Computed values

NbAlLu2O7 (Cm) (+1.6% (001) biaxial strain) was studied in r2SCAN (remark: doubtful), where its electron effective mass m* equals 2.74 m_e.

Within r²SCAN+D3(BJ), C6H3F3 (C2/c) (under 6 GPa) (remark: doubtful) is found to have a hole conductivity effective mass (directional harmonic mean) of 3.514 m_e.

Within MACE-MPA-0 (machine-learned potential), Al3Co3Ta2 (P4mm) is found to have a formation energy per atom of -0.26 eV/atom.

Mo4W3Nb2 (P-3m1) was studied in r2SCAN, where its formation energy per atom equals -0.10 eV/atom.

Within MACE-MPA-0 (machine-learned potential), Zr2SiC (P63/mmc) is found to have a cell volume per atom of 16.2 Å³ per atom.

Within PBEsol, GaNi4Zr2Sb (P-3m1) (+2% axial strain in the [1-100] direction) is found to have a cell volume per atom of 15.0 Å³ per atom.

RbCuScF6 (P312) was studied in rev-vdW-DF2, where its computed bandgap energy equals 0.00 eV.

Within PBEsol, BiCu3 (P63/mmc) is found to have a cell volume per atom of 15.6 Å³ per atom.

Within r2SCAN, Cd6Se5Te (P-3m1) is found to have a computed bandgap energy of 0.00 eV.

C7H7NO3S (P-1) was studied in B3PW91, where its computed bandgap energy equals 3.30 eV.

BiAg2LiSe4 (I-4) was studied in PET-MAD-S 1.6 (machine-learned potential), where its elastic stiffness coefficient c44 equals 11.57 GPa and its ν (Hill average) equals 0.412.

Within HSE06, TiS2 (P63mc) is found to have a computed bandgap energy of 0.73 eV. When TiS2 (1T, P-3m1) is measured, the band gap is 0.17 eV.

Within HSE06+D3(BJ), C16H6Cl2N4 (P21/c) (under 1 GPa) is found to have a lowest zone-center optical phonon frequency (negative if imaginary) of 19.99 cm⁻¹.

TaHfO4 (P4/nmm) (under 15 GPa) was studied in CHGNet 0.3.0 (machine-learned potential), where its cell volume per atom equals 10.1 Å³ per atom.

Al2GaIn5N2P6 (Cm) (+2% axial strain in the [001] direction) was studied in PBEsol, where its cell volume per atom equals 21.0 Å³ per atom.

Li3SbS4 (I4/mmm) (under 1.5 GPa) was studied in EV93, where its computed bandgap energy equals 0.00 eV.

Ir2TiB4 (Immm) was studied in RPA@r²SCAN, where its formation energy per atom equals -0.48 eV/atom.

Ca6Eu (R-3) (+1.2% (0001) biaxial strain) was studied in HSE06, where its spin polarisation in the vicinity of the Fermi level equals 15.62 % and its maximum atom-resolved spin moment equals 7.329 μB.

C14 Laves phase Co2Ta (+1% (0001) biaxial strain) was studied in r2SCAN, where its a equals 4.758 Å, its c-axis length equals 7.651 Å, its density equals 13.23 g cm⁻³, its ⟨dNN⟩ equals 2.494 Å, its smallest first-neighbour distance of cobalt equals 2.358 Å and its maximum distance from Co to its first-shell neighbors equals 2.390 Å. In experiments on unstrained Co2Ta (α, MgZn2 type, P63/mmc), a = 4.797, c = 7.827 Å (X-ray diffraction) and the density is 12.73 g/cm³ (X-ray density, X-ray diffraction).

Within PBEsol, RhSn (C2/m) is found to have a reflectance at 589 nm of 53.63 %, a refractive index at 589 nm of 3.264, an extinction coefficient k at 589 nm of 3.158, a refractive index at 193 nm of 1.608 and an extinction coefficient k at 193 nm of 2.571.

Within HSE06+D3(BJ), In2Se5 (Cc) (-2% axial strain in the [100] direction) is found to have a computed bandgap energy of 1.98 eV.

Within r2SCAN, Rb2SBr4 (I4/mmm) (strained +3% in shear between [100] and [001]) is found to have a strain-induced change in total energy of 0.721 meV per atom and a tangential stress of 0.203 GPa.

NiCu2O2 (C2/c) (↑↓↑↓ spin order) was studied in PBEsol (remark: doubtful), where its magnetic energy difference E − E(FM start) equals 44.09 meV per Ni atom.

Within PET-OMat-S (machine-learned potential), CuPt5 (P4/mmm) is found to have a G_Hill of 54.27 GPa, a Hill Young's modulus EH of 150.3 GPa, an elastic stiffness coefficient c11 of 332.0 GPa, an elastic stiffness coefficient c12 of 141.4 GPa, an elastic stiffness coefficient c13 of 193.1 GPa and an elastic stiffness coefficient c33 of 248.4 GPa.

SnAg (Pm-3m) was studied in r2SCAN, where its density of states within about 0.2 eV of the Fermi energy equals 0.334 states/eV per atom and its average electron speed at the Fermi level equals 12.81 10⁵ m/s.

PtCoBa2N (P4/mmm) (under 6 GPa) was studied in OFR2, where its total magnetic moment per atom equals 0.00 Bohr magnetons per atom.

InAuCu2 (P4/mmm) was studied in HSE06, where its computed bandgap energy equals 0.00 eV.

Within BLYP, PtCoLaSi2 (P4/nmm) (remark: doubtful: it includes the strain energy of another functional's geometry) is found to have a formation energy per atom of -0.75 eV/atom.

WMo11 (Immm) (+3.6% shear strain between [001] and [010]) was studied in PET-MAD-S 1.6 (machine-learned potential), where its strain-induced change in total energy equals 6.376 meV per atom and its tangential stress equals 3.583 GPa.

Within PBEsol, GaAu2Sb2 (Cmc21) is found to have a lowest zone-center optical phonon frequency (negative if imaginary) of 24.71 cm⁻¹.

Cu3PSe4 (Pmn21) was studied in PBE0, where its cell volume per atom equals 20.8 Å³ per atom. When it is measured, the volume is 20.45 Å³/atom (diffraction).

GaAg2Ca3 (P4/mmm) (-2% (100) biaxial strain) was studied in PBEsol, where its cell volume per atom equals 23.4 Å³ per atom.